orthorhombic Pd3PtCu2Al2 (space group Fmm2, no. 42) was studied in PET-OMAD-S (machine-learned potential), where its cell volume per atom equals 13.5 A^3/atom.
Na5Li3 (space group Im-3m) was studied in DFT-HSE06, where its cell volume per atom equals 31.2 A^3/atom.
Within DFT-r2SCAN, cubic VMn2As (space group Fm-3m, no. 225) is found to have a cell volume per atom of 11.4 A^3/atom.
monoclinic Sc2In2Al3N7 (space group Cm, no. 8) was studied in DFT-PBEsol, where its cell volume per atom equals 10.5 A^3/atom.
As measured, DyPd2Sn (Fm-3m) has a volume of 18.97 Å³/atom (diffraction). DyPd2Sn (space group Fm-3m) was studied in DFT-PBEsol, where its cell volume per atom equals 18.7 A^3/atom.
cubic MgRh2Al (space group Fm-3m, no. 225) was studied in DFT-PBEsol, where its cell volume per atom equals 13.7 A^3/atom.
Within DFT-PBEsol, trigonal lithium hexafluoroplumbate(IV) (Li2PbF6) (space group P-31m, no. 162) is found to have a cell volume per atom of 11.4 A^3/atom.
Within DFT-r2SCAN, Ti4C2AsP (space group P-6m2) is found to have a cell volume per atom of 12.9 A^3/atom.
orthorhombic Ir2Sn (space group Pnma, no. 62) was studied in DFT-HSE06, where its cell volume per atom equals 15.8 A^3/atom.
As measured, Bi2WO6 (C2/m) has a volume of 14.40 Å³/atom (diffraction). Within DFT-r2SCAN, monoclinic bismuth tungsten oxide (Bi2WO6) (space group C2/m, no. 12) is found to have a cell volume per atom of 13.9 A^3/atom.
Measurements on Co2C (Pnnm) find a volume of 9.38 Å³/atom (diffraction). Within PET-OMat-S (machine-learned potential), orthorhombic dicobalt carbide (Co2C) (space group Pnnm, no. 58) is found to have a cell volume per atom of 9.1 A^3/atom.
Within r2SCAN+rVV10, monoclinic Y6PSe3S2 (space group C2/m, no. 12) is found to have a cell volume per atom of 22.6 A^3/atom.
Within DFT-r2SCAN, monoclinic CaAgO2 (space group C2/m, no. 12) is found to have a cell volume per atom of 13.4 A^3/atom.
Mg5In (space group Amm2) was studied in SevenNet-l3i5 (machine-learned potential), where its cell volume per atom equals 23.1 A^3/atom.
Fr2MgSeS (space group Ima2) was studied in DFT-r2SCAN, where its cell volume per atom equals 37.2 A^3/atom.
Au3Al3SeS5 (space group Cm) was studied in HISS, where its cell volume per atom equals 19.8 A^3/atom.